Calculated properties

Q: What does CAM-B3LYP give for ordered ZnSe0.2Te0.8 [#119]?
A: The average volume per atom is 27.8 Å^3/atom.

Task: estimate the vdW-DF2 result for titanium disulphide [#205].
Answer: average volume per atom 19.4 Å^3/atom
As measured, TiS2 (C2/m) has a volume of 39.12 Å³/atom (diffraction).

Q: What does GFN1-xTB (tight binding) give for Sn2Si5C6Ge [#160]?
A: The average volume per atom is 13.0 Å^3/atom.

Task: estimate the optPBE-vdW result for BaSiF6 [R-3].
Answer: average volume per atom 14.1 Å^3/atom
Experimentally, BaSiF6 (R-3m) has a volume of 13.08 Å³/atom (diffraction).

Task: estimate the r2SCAN+rVV10 result for PbSrPBr [#160] (+1% uniaxial strain along [1-100]).
Answer: average volume per atom 31.0 Å^3/atom

Task: estimate the DFT (PBEsol) result for HfTiAs [P-62m].
Answer: average volume per atom 16.9 Å^3/atom

Task: estimate the r2SCAN meta-GGA result for BeHgGe2As4 [P1].
Answer: average volume per atom 22.5 Å^3/atom

Task: estimate the rev-vdW-DF2 result for 4Hb-tantalum disulphide (+1.5% biaxial strain in the (0001) plane).
Answer: average volume per atom 19.4 Å^3/atom
In the lab, unstrained TaS2 (Fmm2) shows a volume of 35.06 Å³/atom (diffraction).

Task: estimate the HSE06 hybrid DFT result for SrPbSn2O6 (strontium lead tin oxide) [#121].
Answer: average volume per atom 13.3 Å^3/atom

Task: estimate the PET-OMat-S (machine-learned potential) result for the Mg-Sc-Al compound MgScAl6 [#123].
Answer: average volume per atom 17.5 Å^3/atom

Task: estimate the PET-MAD-S 1.6 (machine-learned potential) result for WO3 [P4/nmm].
Answer: average volume per atom 13.9 Å^3/atom
Experiment gives it a volume of 13.83 Å³/atom (diffraction).

Q: What does MS-B86bl give for Ca2LiPt4Ge3 (calcium lithium platinum germanide) [#115]?
A: The average volume per atom is 18.4 Å^3/atom.

Task: estimate the DFT (PBEsol) result for BeCd3S4 [I-42m] (+1% uniaxial strain along [110]).
Answer: average volume per atom 21.5 Å^3/atom

Task: estimate the SevenNet-l3i5 (machine-learned potential) result for ZrTi2WC4 (zirconium titanium tungsten carbide) [#12].
Answer: average volume per atom 11.0 Å^3/atom

Q: What does r2SCAN meta-GGA give for chalcopyrite AuInSe2?
A: The average volume per atom is 27.6 Å^3/atom.

Q: What does WC give for HfVF6 (hafnium vanadium fluoride) [#225]?
A: The average volume per atom is 16.4 Å^3/atom.
Experimentally, it has a volume of 16.25 Å³/atom (diffraction).

Task: estimate the r2SCAN meta-GGA result for Nb2MoWPt2Al10 [#42].
Answer: average volume per atom 15.3 Å^3/atom

Q: What does r2SCAN meta-GGA give for the V-Cu-Ni compound V4CuNi3 [#42]?
A: The average volume per atom is 11.8 Å^3/atom.

Q: What does DFT (PBEsol) give for CdBe3S3Se [#25]?
A: The average volume per atom is 17.2 Å^3/atom.

Task: estimate the r2SCAN meta-GGA result for TaMoCN [#156] (+1% biaxial strain in the (0001) plane).
Answer: average volume per atom 10.9 Å^3/atom

Q: What does rev-vdW-DF2 give for Hf2VS2Se4 [Cm]?
A: The average volume per atom is 22.2 Å^3/atom.

Task: estimate the r2SCAN+SOC result for RbRaF6 [P-3].
Answer: average volume per atom 16.9 Å^3/atom

Task: estimate the MACE-MPA-0 (machine-learned potential) result for Sr2HfPtO6 (strontium hafnium platinum oxide) [#12].
Answer: average volume per atom 13.3 Å^3/atom

Q: What does r2SCAN meta-GGA give for the Rh-Pt compound RhPt8 [#139] (-0.75% uniaxial strain along [001])?
A: The average volume per atom is 15.1 Å^3/atom.

Q: What does EAM (force field) give for the Fe-Pt-Pd-Cu compound FePtPdCu [#216]?
A: The average volume per atom is 12.7 Å^3/atom.

Task: estimate the HSE06+D3 result for Bi3SbSe2Te4 [#6].
Answer: average volume per atom 32.1 Å^3/atom

Q: What does HSE06 hybrid DFT give for cadmium aluminum oxide [#160]?
A: The average volume per atom is 10.5 Å^3/atom.

Q: What does DFT (PBEsol) give for Cs2NpBr6 (cesium neptunium bromide) [#225]?
A: The average volume per atom is 36.6 Å^3/atom.

Q: What does PET-MAD-S 1.6 (machine-learned potential) give for Rb2Ge2PAs [#156]?
A: The average volume per atom is 27.9 Å^3/atom.

Task: estimate the r2SCAN meta-GGA result for CaTl2CdF6 [P4/mmm] (at 3 GPa).
Answer: average volume per atom 16.7 Å^3/atom

Q: What does PET-OMAD-S+D3(BJ) (machine-learned potential) give for In4Te2SeS [#160]?
A: The average volume per atom is 29.2 Å^3/atom.

Task: estimate the HSEsol result for Y4Cu2ZnGa [R-3m].
Answer: average volume per atom 21.6 Å^3/atom